Simulation summary

1. a-GaZnO (Ga:Zn = 1:2), Zn atom (bonded to 3 O; to 4 O without the defect; 1.52 Å from the defect) at an O vacancy (charge 0; the missing O was bonded to 1 Ga and 3 Zn; nearest metals Zn at 1.5 Å, Ga at 1.7 Å, Zn at 2.0 Å, Zn at 3.1 Å and Zn at 3.2 Å): HSE06 on r²SCAN geometries (remark: such values missed their lab check; a learned potential made the glass) C_Q (e²qQ/h) of ⁶⁷Zn 35.3 MHz
2. 4H-silicon carbide, B_i center, 4H polytype, charge 0, spin 1/2, about Cs symmetry, nucleus: Si with 3 C at 1.86 to 1.87 Å and 1 B at 1.87 Å, 2.88 Å from the atom with the most spin: DFT-HSE06 (remark: this charge is never the stable one; the isotropic part lacks core polarization) isotropic HFCC of ²⁹Si -130 MHz, ²⁹Si dipolar hyperfine coupling T (A∥ = a_iso + 2T) -13.3 MHz
3. gaseous SiFBr2I, name: dibromofluoroiodosilane: ωB97M-V without VV10//ωB97X-D3(BJ) (remark: not checked against measurements) isotropic static electronic polarizability 14.8 Å³
4. a-InZnO (In:Zn = 2:1), In atom (bonded to 5 O at 2.05 to 2.13 Å), quenched structure 1, no defects: DFT-r2SCAN (remark: such values missed their lab check, which had only other elements; a learned potential made the glass) QCC C_Q for In-115 298 MHz, EFG tensor asymmetry 0.21
5. gas-phase dissociative ionization e⁻ + Hf(NMe2)(OH) → Hf(NMe2) + OH⁺ + 2 e⁻: ωB97M-V//ωB97X-D3(BJ) (remark: not checked against measurements) thermodynamic threshold (T = 0 K) 18.59 eV
6. alpha-quartz SiO2 (space group P3221), P on Si's site next to interstitial O, in its lowest form at each charge: DFT-r2SCAN (remark: not checked against measurements) lowest eigenvalue of the elastic dipole tensor in charge state +1, with the Fermi level at the VBM (positive for lattice expansion) -3.3 eV, elastic dipole P_mid (intermediate eigenvalue, positive for outward expansion of the crystal), charge +1, EF = VBM -1.3 eV, largest elastic dipole eigenvalue at charge +1, Fermi energy at the valence-band maximum (positive if the lattice expands) 10.4 eV
7. gas-phase reaction InEt2(hmds) → InEt2 + hmds, hmds: bis(trimethylsilyl)amido: a collision-limit estimate on CCSD(T)//PBE0-D3(BJ) (remark: not checked against measurements) upper limit of log10 k∞ (k∞ in s⁻¹) at 200 °C -18.9, upper limit of log10 k∞ (k∞ in s⁻¹) at 300 °C -11.8, upper limit of log10 k∞ (k∞ in s⁻¹) at 400 °C -6.9
8. isolated neutral Se–Ba diatomic system, spin treatment: unrestricted, state: lowest found: scalar-relativistic r²SCAN S² expectation value at an internuclear distance of 2.2 Å 0.00, S² expectation value at an internuclear distance of 2.4 Å 0.00
9. isolated neutral Cl–Rh diatomic system, state: lowest found, energy reference: free atoms: scalar-relativistic r²SCAN (remark: not checked against measurements) E_int at R = 0.6 Å 793.3 eV, E_int at R = 0.7 Å 480.3 eV, E_int at R = 0.8 Å 289.6 eV, E_int at R = 0.9 Å 172.2 eV, E_int at R = 1 Å 103.9 eV, E_int at R = 1.1 Å 63.57 eV
10. production of OH⁻ plus SiH3 by dissociative attachment of a free electron to vapor-phase SiH3(OH): CCSD(T)//ωB97X-D3(BJ) (remark: not checked against measurements) thermodynamic threshold (T = 0 K) 3.46 eV
11. atomic F adsorbed on Si(111), with one CH3 on each top Si atom, adsorbate density 0.87 nm^-2: r²SCAN+rVV10 (remark: a bond of the surface opens) energy cost of deforming the surface to its adsorbed geometry 2.20 eV, adsorbate-surface interaction energy E_int at the adsorbed geometry -5.16 eV, nonlocal dispersion component of E_ads -0.10 eV, ZPE change on adsorption 0.07 eV, highest adsorbate harmonic frequency 692 cm⁻¹
12. zinc-blende gallium arsenide (space group F-43m), Si_Ga center, charge state +1, free-carrier scattering neglected, defect concentration 1 × 10²⁰ cm⁻³, T = 300 K, RTA: PBEsol (partly with r²SCAN force constants) + T-matrix and Boltzmann transport (remark: the same calculation in r2SCAN missed its lab check on dopants that give free carriers; the defect's scattering is probably a little low) frequency up to which the spectral thermal conductivity integrates to 50% of κ_lat 1.5 THz, phonon mean-free-path threshold below which 50% of heat conduction occurs 250 nm
13. gas-phase dissociative ionization e⁻ + RuCp(CO)2 → RuCp(CO)⁺ + CO + 2 e⁻: B2GP-PLYP-D3(BJ)//ωB97X-D3(BJ) (remark: not checked against measurements) thermodynamic threshold (T = 0 K) 8.88 eV
14. amorphous InGaZnO4 of low density (4.75 g/cm³), O atom (bonded to 2 Ga and 1 Zn at 1.86 to 1.91 Å), defect-free, quenched sample 3: DFT-r2SCAN (remark: such values missed their lab check; a learned potential made the glass) NQCC C_Q for ¹⁷O 4.60 MHz, EFG tensor asymmetry 0.70
15. adsorbed TiI3 on Si-terminated C54-TiSi2(111): r²SCAN+rVV10//rev-vdW-DF2 (remark: the same calculation in rev-vdW-DF2 missed its lab check on binding energies) harmonic free energy of adsorption at 10 Pa and 200 °C -1.38 eV, harmonic free energy of adsorption at 10 Pa and 300 °C -1.10 eV, harmonic free energy of adsorption at 10 Pa and 400 °C -0.83 eV
16. B-doped 3C-SiC (F-43m) with 3.7% of the Si sites substituted (1.8×10²¹ cm⁻³), periodic dopants in the neutral charge state, lattice vectors of the r2SCAN-relaxed undoped host, spin-orbit effects omitted: TASK on r²SCAN geometries (remark: the same calculation in HSE06 missed its lab check) rigid-band optical mass of the undoped host at the same hole density 0.679 m0, unscreened plasma frequency ħω_p (rigid-band model of the undoped host, same hole density) 1.91 eV
17. the gas-phase dissociative electron attachment e⁻ + SeH(OiPr) → SeH⁻ + OiPr: r²SCAN-D4//ωB97X-D3(BJ) (remark: not checked against measurements) thermodynamic threshold (T = 0 K) -0.07 eV
18. Ta(CH3O)(NH)* decomposition to Ta(CH3O)* and NH* over the N-terminated (10-11) facet of epsilon-TaN: rev-vdW-DF2 (remark: the saddle has no imaginary mode on a rigid slab) Ta-N bond length in the transition state (breaking bond) 3.29 Å, net adsorbate charge at the transition state from Bader analysis -0.22 e, zero-point vibrational energy correction to the forward reaction barrier -0.02 eV
19. monoclinic HfO2 (space group P21/c), W on Hf's site, in its lowest form at each charge: DD-r²SCAN (remark: not checked against measurements) relaxation volume at charge +2, Fermi level at the top of the valence band -6.4 Å³, relaxation volume at charge +2, Fermi level at the bottom of the conduction band -3.9 Å³, gradient of formation energy against tensile biaxial strain, (001) plane, charge +2, p-type limit (EF at VBM) 154 meV/%, slope of defect formation energy vs. tensile strain, uniaxial stress along [100], charge +2, Fermi level at the valence band edge 116 meV/%
20. L12 ScGa3 (space group Pm-3m): DFT-r2SCAN lattice parameter along the a axis 4.0733 Å; vs observed: a = 4.092 Å (cubic AuCu3-type, powder X-ray diffraction)
21. reaction Ru(Me-amd)2(CO)2* → Ru(Me-amd)2(CO)* + CO* on Ru(0001), Me-amd: N,N'-dimethylacetamidinate: rev-vdW-DF2 (remark: this method puts whole depositions too far uphill) ΔEr (each adsorbed species calculated separately) -1.42 eV
22. isolated neutral Cu–As diatomic system, state: lowest found, energy reference: free atoms: scalar-relativistic PBE0 (remark: not checked against measurements) E_int at R = 0.25 Å 9792.0 eV, E_int at R = 0.3 Å 6445.5 eV, E_int at R = 0.35 Å 4289.3 eV, E_int at R = 0.4 Å 2911.8 eV, E_int at R = 0.45 Å 2056.6 eV, E_int at R = 0.5 Å 1502.7 eV
23. interstitial O atom beneath the NbSi2(10-12) surface with Si termination, 1.0 O atoms/nm², lowest-energy site 2.15–4.3 Å below the surface: rev-vdW-DF2 (remark: this method missed its lab check on pure metals) absorption energy (O referenced to gas-phase H2O − H2, negative = exothermic) 1.23 eV, energy relative to adsorbed O 2.78 eV
24. ZrSiO4 (space group I41/amd), vacancy of Zr, charge +1, spin 1/2, about C1 symmetry, nucleus: Zr with 8 O at 2.00 to 2.38 Å, 2.38 Å from the atom with the most spin: r²SCAN on HSE06 geometries (remark: the state is in doubt) net spin within the atom's Voronoi cell -0.010 electrons